Computed values

Task: estimate the HSE03 result for the (100) face of AgCd2AlS4 (space group I-42m) (t_film = 11.5 Å).
Answer: electron affinity 4.8 eV

Q: What does hybrid DFT (HSE06) give for Cu at the Pt position (site 1 of 3) in Sr2Pt4Zn3Ga (space group C222) (site fraction 1/12)?
A: The density of states within about 0.4 eV of the Fermi level is 0.314 states/eV per atom.

Task: estimate the PBEsol+D3(BJ) result for the neutral O self-interstitial in Cu6SnO8 (space group Fm-3m) (30-atom supercell, elemental reference states) (remark: doubtful: it includes the strain energy of another functional's geometry).
Answer: formation energy 0.5 eV

Task: estimate the optB86b-vdW result for Hf2WCr3 (space group R-3m) (remark: doubtful: it includes the strain energy of another functional's geometry).
Answer: formation energy -0.1 eV/atom

Task: estimate the DFT (r2SCAN) result for a neutral vacancy on the Ta sublattice (site 2 of 7) in ordered Ta1.75Nb0.25N (space group P3m1) (48 atoms per supercell).
Answer: mean outward shift of the defect site's first shell of neighbours 0.034 Å and largest shift of a host atom 0.079 Å

Task: estimate the LDA+SOC result for the (100) face of NpAsTe (space group P4/nmm) (t_film = 4.1 Å).
Answer: net magnetic moment 1.1 μB/atom

Task: estimate the DFT (r2SCAN) result for Ti2TaGe6 (space group C222).
Answer: density of states within about 0.2 eV of the Fermi level 0.314 states/eV per atom

Q: What does PET-OMAD-S (machine-learned potential) give for SrCu2SiS4 (space group I-42m)?
A: The formation energy is -0.9 eV/atom.

Task: estimate the DFT (PBEsol) result for O at the C position (site 1 of 2) in Ti5V2C3 (space group R-3m) (site fraction 1/12) (remark: doubtful: the cells may differ in a second way, such as a distortion that only some of them made, so their differences needn't come from the stated change).
Answer: density of states within about 0.4 eV of the Fermi level 0.817 states/eV per atom

Q: What does DFT (r2SCAN) give for the (010) face of Ti3Ru3Ni2Al2 (space group Amm2) (t_film = 8.3 Å)?
A: The density of states within about 0.2 eV of the Fermi level is 0.675 states/eV per atom.

Q: What does hybrid DFT (HSE06) give for a (0001)-oriented film of trimagnesium dibismuthide (Mg3Bi2) (thickness ~14 Å, Sb replacing the outermost Bi atoms)?
A: The theoretical smallest direct gap is 0.771 eV.

Q: What does v2-sregTM give for a neutral Mg vacancy in D019 Mg3Y (space group P63/mmc) (24-atom cell)?
A: The density of states within about 0.4 eV of the Fermi level is 0.797 states/eV per atom.

Task: estimate the PBEsol+DMFT result for a (11-20)-oriented film of BaPdAs (thickness ~9 Å, Ni replacing the outermost Pd atoms).
Answer: theoretical band gap 0.0 eV

Task: estimate the DFT (r2SCAN) result for N substituting for O (next to 2 In and 1 Ir) in IrInO4 (space group P21/c) (1 in 16).
Answer: substitution energy 3.6 eV

Task: estimate the AM05 result for Sn2GeSe4 (space group C2/m) (remark: doubtful: it includes the strain energy of another functional's geometry).
Answer: formation energy -0.3 eV/atom

Task: estimate the DFT (PBEsol) result for a (001)-oriented film of RuFeIr3 (around 10 Å in thickness, indices relative to the ordered structure's axes, outermost Ir exchanged for Pt).
Answer: mean distance to the nearest neighbour 2.573 Å, height between the outermost atoms 8.193 Å and distance from a replaced site to the nearest atom of the rest of the film 2.617 Å

Task: estimate the DFT (r2SCAN) result for the (110) face of MgGa5 (space group C2/m) (t_film = 7.3 Å).
Answer: work function 4.0 eV

Q: What does DFT (r2SCAN) give for a neutral vacancy on the In sublattice in InSnI3 (space group R-3) (30 atoms per supercell)?
A: The mean outward shift of the defect site's first shell of neighbours is 0.043 Å and the largest shift of a host atom is 0.234 Å.

Q: What does BEEF-vdW give for a neutral W vacancy (next to 6 Te) in W2MoSe2Te4 (space group P3m1) (36-atom cell)?
A: The theoretical gap between filled and empty levels is 0.000 eV.

Q: What does rVV10 give for I at the Se position (site 4 of 7) in Ta2Mo2SSe7 (space group Pm) (site fraction 1/14)?
A: The density of states within about 0.4 eV of the Fermi level is 0.474 states/eV per atom.

Q: What does DFT (PBEsol) give for HfTe4 (space group P4/mcc)?
A: The density of states within about 0.4 eV of the Fermi level is 0.301 states/eV per atom, the shear modulus (Hill average) is 24.66 GPa, the Young's modulus (Hill average) is 58.00 GPa, the elastic constant C11 is 80.29 GPa, the elastic constant C12 is 16.13 GPa and the elastic constant C13 is 6.88 GPa.

Q: What does SOGGA give for MnS6F2 (space group C2/m) (remark: not the ground state)?
A: The largest spin moment on one atom is 4.486 μB.

Q: What does vdW-DF2 give for the (001) surface of Zr2RhAu6 (space group C2/m) (18.7 Å film)?
A: The work function is 4.6 eV.

Q: What does hybrid DFT (HSE06) give for scheelite-type SrZnF4?
A: The volume is 15 Å³/atom.
When SrZnF4 (I41/a) is measured, the volume is 14.42 Å³/atom (diffraction).